Calculated properties

crystal, symmetry, system, expt., theory, remark, result
Ni₅Se₈, "C2/m, No. 12", -, -, PBE, -, a 10.23 Å; lattice constant b 7.211 Å; lattice constant c 8.043 Å; ρ 6.642 g/cm^3; nearest-neighbor distance averaged over all atoms 2.407 Å; conventional unit cell angle β 128.8 °
LiAs, P4/mmm, -, -, LDA (VWN), doubtful, Fermi-surface average of v_F 12.70 10⁵ m/s
Rb₂SnO₂, "P2₁2₁2₁, No. 19", "under biaxial strain of -1.5% in the (001) plane, other dimensions fixed", -, PBE, without LO-TO splitting, highest phonon wavenumber at q = 0 (without LO–TO splitting) 572 cm-1
NaMoS3, Pm-3m, at 1.5 GPa, -, rSCAN, -, mean atomic volume 20.7 A^3/atom
Ga₂NAs, "P3m1, No. 156", -, -, PET-MAD-S 1.6 (machine-learned potential), -, mean atomic volume 16.7 A^3/atom
ordered MoS₀.₅Te₁.₅, "P3m1, No. 156", -, -, GW (G₀W₀@PBE), -, calculated bandgap energy 0.67 eV
CoNiCu₂, "Pmm2, No. 25", -, -, EAM (force field), -, bulk modulus B 141 GPa
ordered Sn₀.₅Si₀.₅O₂, "Pmn2₁, No. 31", -, -, SCAN, -, harmonic average of the effective mass of holes over crystal directions 1.544 m_e
ScCu, "Pm3̄m, No. 221", at the lattice parameters of ScAg, -, RPBE, -, DOS within ~0.2 eV of E_F 0.854 states/eV per atom; Fermi-surface average of v_F 4.145 10⁵ m/s; elastic modulus C11 69.80 GPa
SrMn₂As₂, "P3̄m1, No. 164", -, -, LAK, -, magnetization M 0.00 μB/atom
PbCdSeTe, "R3m, No. 160", -, -, PET-OMat-S (machine-learned potential), -, G_VRH 15.58 GPa; Young's modulus (Voigt–Reuss–Hill average) 41.94 GPa; elastic modulus C11 67.89 GPa; elastic modulus C12 36.16 GPa; elastic modulus C13 34.46 GPa; elastic modulus C33 63.04 GPa
InAlPSb, "Pmm2, No. 25", "ε = +2.4% along [001], all other strain components zero", -, PBEsol+D3(BJ), -, minimum optical phonon frequency ω_min at the Γ point (imaginary modes negative) 62.49 cm-1
FeSi-type ruthenium monosilicide, -, under an applied pressure of 3 GPa, RuSi (P213) at ambient pressure: band gap 0.26 eV (electrical transport), GW (G₀W₀@PBE), "doubtful: the step to a band edge, which was taken from another method's bands, may not hold here", calculated direct band gap 0.465 eV
KNbSe3, R3m, -, -, SevenNet-0 (machine-learned potential), -, minimum optical phonon frequency ω_min at the Γ point (imaginary modes negative) 38.82 cm-1
Sr₂TiNbO₆, "P4/mmm, No. 123", -, -, PBE, -, "ρ 5.329 g/cm^3; nearest-neighbor distance averaged over all atoms 2.147 Å; a 4.005 Å; lattice constant c 8.004 Å; ⟨d_NN⟩ (Ti site, 6-fold coordination) 1.998 Å"
Pr₅Co₁₉B₆, "P6/mmm, No. 191", -, volume 12.56 Å³/atom (diffraction), PBE, -, mean atomic volume 12.6 A^3/atom